S1 Se3 Si1 Sn1, two-dimensional crystal / PBEsol / calculated E_gap 0.00 eV
S1 Se1 Zr1 in P21/m / r2SCAN / calculated lowest direct bandgap 0.835 eV
In2 N5 Sc2 Y1 in Cmmm / PBE / m_e* 0.12 mₑ
Mg2 S3 Se1 Zn2 in P3m1, (0001) biaxial strain, ε = -1.6% / PBEsol / calculated lowest direct bandgap 1.793 eV
KLiO8I2 in R-3m, at 5 GPa / PBEsol (remark: doubtful) / orientationally averaged effective hole mass (harmonic average) 2.081 mₑ
B1 V1 in Cmcm, in the unit cell of MoB / r2SCAN+rVV10 / near-Fermi-level density of states (DOS, window half-width ≈ 0.2 eV) 0.350 states/eV per atom / mean Fermi velocity ⟨v_F⟩ 3.538 10⁵ m/s
rocksalt NaCl, uniaxial strain ε = +1.5% along [111] / PBEsol (remark: without LO-TO splitting) / maximum zone-center phonon frequency (no LO-TO splitting) 171 cm-1; vs experiment: NaCl (Fm-3m): highest zone-centre phonon 164 cm⁻¹ (film, far-infrared transmission)
Al1 Ga1 In3 Sb5 in Cm / PET-OMat-S+D3(BJ) (machine-learned potential) / softest optical mode frequency at q = 0 (negative if unstable) 33.86 cm-1
Ga2 Ge2 Te5 in P-3m1, (0001) biaxial strain, ε = -1.5% / rev-vdW-DF2 / strain component in the direction normal to (0001) 1.538 %
PtCuNi in F-43m / PBE / cell volume per atom 15.0 Å^3/atom
In1 N3 Sc2 in Immm, shear strain of +2.25% between the [100] and [010] directions / PBEsol / mean nearest-neighbour (NN) spacing 2.225 angstrom / shortest In–neighbor distance in the first coordination shell 2.270 angstrom / maximum first-shell In–neighbour separation r_max 2.330 angstrom
spinel ZnCr2S4 / LDA / magnetization M 0.85 Bohr magnetons per atom; vs experiment: saturation moment per atom 0.8571 μB (single crystal, in a saturating field, 1.5 K, pulsed-field magnetisation)
Ga3 In1 S2 Se2 in P3m1, (0001) biaxial strain, ε = -1.5% / optB88-vdW / strain energy 3.805 meV/atom / mean in-plane stress σ_∥ (positive = tensile) -1.588 GPa
PdSnSb2 in R3m / PET-OMat-S (machine-learned potential) (remark: without LO-TO splitting) / maximum zone-center phonon frequency (no LO-TO splitting) 185 cm-1
delta2-MoN, shear strain of +2.25% between the [11-20] and [0001] directions / PBEsol / mean nearest-neighbour (NN) spacing 2.139 angstrom / shortest N–neighbor distance in the first coordination shell 2.139 angstrom / maximum first-shell N–neighbour separation r_max 2.181 angstrom
wurtzite AlN in P63mc, +2.4% strain along [0001], no Poisson relaxation / HSE06@PBE / calculated lowest direct bandgap 5.409 eV; vs experiment: unstrained AlN (wurtzite, P63mc): band gap 6.2 eV (298 K)
InAl3O6 in Cm / PBE / calculated lowest direct bandgap 2.905 eV
1T-HfS2 in P-3m1 / PBE+D3(BJ) / calculated E_gap 0.86 eV; vs experiment: band gap 1.9 eV
K3Mn2O2F7 in C2/c / PBE+U / magnetization M 0.43 Bohr magnetons per atom
Nb1 Si3 V4 in I4/mcm / r2SCAN / unit cell dimension a 9.497 angstrom / cell length c 4.820 angstrom / crystal density 5.819 g/cc / mean nearest-neighbour (NN) spacing 2.453 angstrom / shortest V–neighbor distance in the first coordination shell 2.467 angstrom / maximum first-shell V–neighbour separation r_max 3.147 angstrom
Ga2 In1 O6 Y1 in Cm / PBE / m_e* 0.27 mₑ
Pb1 S1 Se1 Zn1 in Pmm2 / PBE / softest optical mode frequency at q = 0 (negative if unstable) 51.16 cm-1 / average high-frequency dielectric constant 7.917 / n_∞ (orientational average) 2.814
Cd1 Mg1 S2 in P3m1 / LDA / elastic stiffness constant C33 95.16 GPa / elastic stiffness constant C44 15.69 GPa
anti-CdI2-type Ag2O / r2SCAN / cell volume per atom 14.2 Å^3/atom; vs experiment: Ag2O (Pn-3m): volume 17.50 Å³/atom (diffraction)
Ga3 In5 Te8 in C2, biaxially strained by +1.6% in the (100) plane, cell otherwise fixed / HSE06@PBE / calculated E_gap 0.55 eV
chalcopyrite CuGaSe2 / r2SCAN / unit cell dimension a 5.611 angstrom / cell length c 11.10 angstrom / crystal density 5.534 g/cc / mean nearest-neighbour (NN) spacing 2.415 angstrom; vs experiment: a = 5.6 Å (chalcopyrite, X-ray diffraction), density 5.56 g/cm³ (chalcopyrite)
antifluorite Mg2Sn / r2SCAN (remark: without LO-TO splitting) / maximum zone-center phonon frequency (no LO-TO splitting) 224 cm-1; vs experiment: highest zone-centre phonon 221 cm⁻¹ (antifluorite, ceramic, 300 K, Raman spectroscopy)
Al1 Ga2 P2 Sb1 in Imm2, biaxially strained by -2.25% in the (001) plane, cell otherwise fixed / CHGNet 0.3.0 (machine-learned potential) / strain energy 11.66 meV/atom / mean in-plane stress σ_∥ (positive = tensile) -3.703 GPa
Cr1 S4 V1 in P2/m, (001) biaxial strain, ε = -1% / PBE+D3(BJ) / calculated E_gap 0.00 eV
Cd4 Mg1 S6 Zn1 in P3m1 / PBEsol / ε(0) 9.0
Gd1 O4 V1 in I41/amd / LAK / magnetization M 1.17 Bohr magnetons per atom
Ga2PAs in P-4m2, +2.25% shear strain between [110] and [001] / PBE0@PBE / calculated E_gap 2.20 eV; vs experiment: unstrained Ga2PAs (alloy, F-43m): band gap 2.0 eV (300 K)